| compound | space group | case | functional | remark | result | experiment |
|---|---|---|---|---|---|---|
| Cd₅S₃SeTe | Imm2, #44 | pressure: 8 GPa | vdW-DF | - | mean atomic volume 26.1 Å3/atom | - |
| Ag₂CuSb | Pmm2, #25 | - | SevenNet-l3i5 (machine-learned potential) | - | VRH shear modulus G 7.18 GPa; polycrystalline Young's modulus (Hill) 20.87 GPa | - |
| lonsdaleite Si | - | biaxially strained by -1.5% in the (0001) plane | SCC-DFTB (tight binding) | - | mean atomic volume 19.9 Å3/atom | unstrained Si (Fd-3m): volume 20.02 Å³/atom (298 K, diffraction) |
| HfN | Fm-3m, #225 | in the unit cell of HfC | PET-OMAD-S (machine-learned potential) | without LO-TO splitting | highest phonon wavenumber at q = 0 (without LO–TO splitting) 442 cm-1 | - |
| BiGaO₃ | R-3, #148 | - | revPBE | doubtful: it relaxed to a cell whose proportions differ from the given one's by over 8% | mean atomic volume 14.9 Å3/atom | - |
| CdSe | - | 2D sheet | rSCAN | doubtful | CBM depth below vacuum 4.19 eV | - |
| Nb₂TiN₃ | I4/mmm, #139 | - | GGA-PBEsol | without LO-TO splitting | highest phonon wavenumber at q = 0 (without LO–TO splitting) 594 cm-1 | - |
| Sn₂Ge₅Pb | R3m, #160 | - | GGA-PBEsol | - | N(E) within ~0.2 eV of EF 0.178 states/eV per atom | - |
| ordered Ge₀.₅Si₂.₅N₄ | Pm, #6 | +2.4% biaxial strain in (010), no Poisson relaxation | HSE06@PBE | - | theoretical E_gap 5.03 eV | - |
| Sc₆BN₇ | C2/m, #12 | - | GGA-PBEsol | without LO-TO splitting | highest phonon wavenumber at q = 0 (without LO–TO splitting) 708 cm-1 | - |
| MgSn₅O₆ | Cm, #8 | - | r²SCAN | - | mean atomic volume 17.4 Å3/atom | - |
| In₂GaP₂As | P3m1, #156 | - | GGA-PBEsol | - | mean atomic volume 24.5 Å3/atom | - |
| zinc-blende GaSb | - | - | PBE+D3(BJ) | - | ΔHf -0.13 eV/atom | formation enthalpy -41.8 kJ/mol (298 K) |
| Ba₃Zr₂TiO₉ | P4/mmm, #123 | - | r²SCAN | - | mean atomic volume 14.2 Å3/atom | - |
| ScAl₃O₆ | R-3, #148 | - | DFT-LDA | - | theoretical E_gap 4.84 eV | - |
| Mn₂IrCoGe₂ | P-6m2, #187 | biaxially strained by +2% in the (0001) plane | r²SCAN | doubtful | mean atomic volume 14.3 Å3/atom | - |
| ordered PbSe₀.₅Te₀.₅ | Pmn2₁, #31 | - | r²SCAN+rVV10 | - | theoretical E_gap 0.73 eV | PbSe0.5Te0.5 (alloy, Fm-3m): band gap 0.3 eV (300 K, optical gap) |
| GaAlO₃ | R-3, #148 | biaxially strained by -2.4% in the (10-10) plane | GGA-PBE | - | c-axis length 13.09 angstrom; density 5.262 g/cm3; mean nearest-neighbour (NN) spacing 1.874 angstrom; minimum first-shell coordination distance d_min of Al 1.851 angstrom; longest center-to-vertex distance in the Al coordination polyhedron 1.987 angstrom; strain along the (10-10) plane normal 1.749 % | - |
| ScInGa2O6 | P-3m1 | - | DFT-LDA | - | bulk modulus B 205 GPa | - |
| W₂Mo₂GeSi₇ | P4mm, #99 | biaxially strained by -1.2% in the (001) plane | r²SCAN | - | N(E) within ~0.4 eV of EF 0.103 states/eV per atom; strain-induced change in total energy 6.419 meV atom⁻¹; mean in-plane stress σ∥ (positive = tensile) -6.298 GPa | - |
| WVS₂Se₂ | P3m1, #156 | - | optB88-vdW | - | N(E) within ~0.4 eV of EF 0.301 states/eV per atom; spin polarisation in the vicinity of the Fermi level -22.30 %; largest local magnetic moment (spin contribution) 0.861 μ_B | - |
| PtNi₂Cu₄ | R3m, #160 | -1% [0001] uniaxial strain | EAM (force field) | - | mean atomic volume 11.8 Å3/atom | - |
| α-Ta | - | - | GGA-PBE | - | mean atomic volume 18.3 Å3/atom | volume 18.06 Å³/atom (diffraction) |
| L12 ScIn₃ | - | - | GGA-PBE | - | N(E) within ~0.2 eV of EF 0.524 states/eV per atom; polarization-averaged intraband plasma energy 6.079 eV; orientation-averaged ρλ product 10.74 10⁻¹⁶ Ω m² | - |
| SnGeSSe | Pm, #6 | applied [010]–[100] shear of +1.5% | HSE06@PBE | - | theoretical min. direct gap 1.328 eV | - |
| Pd₂Ag₇Cu₃Sn₄ | Pm, #6 | - | GGA-PBEsol | - | mean atomic volume 16.7 Å3/atom | - |
| FePt₂Cu | Pmmm, #47 | -2% [010] uniaxial strain | GGA-PBEsol | - | mean atomic volume 13.4 Å3/atom | - |
| Fe₂CoPd | P4/mmm, #123 | biaxially strained by -3% in the (001) plane | GGA-PBEsol | - | N(E) within ~0.2 eV of EF 0.879 states/eV per atom; average Fermi velocity 3.091 10⁵ m/s; spin polarisation in the vicinity of the Fermi level -61.81 %; largest local magnetic moment (spin contribution) 2.821 μ_B | - |
| Ta₄Nb₃C₇ | R-3m, #166 | biaxially strained by -1% in the (0001) plane | GGA-PBE | - | theoretical E_gap 0.00 eV | - |
| Ni₂GaBi | Pmn2₁, #31 | -0.75% [001] uniaxial strain | GGA-PBE | - | N(E) within ~0.2 eV of EF 0.609 states/eV per atom; strain-induced change in total energy 0.197 meV atom⁻¹; tension-positive uniaxial stress -0.626 GPa | - |
| Li₃Ag₂F₅ | Immm, #71 | +1.6% biaxial strain in (001), no Poisson relaxation | PBEsol+D3(BJ) | - | mh* (harmonic average over directions) 2.485 m_e | - |
| CsCl-type TiRu | - | - | MACE-MPA-0 (machine-learned potential) | - | bulk modulus B 232 GPa | - |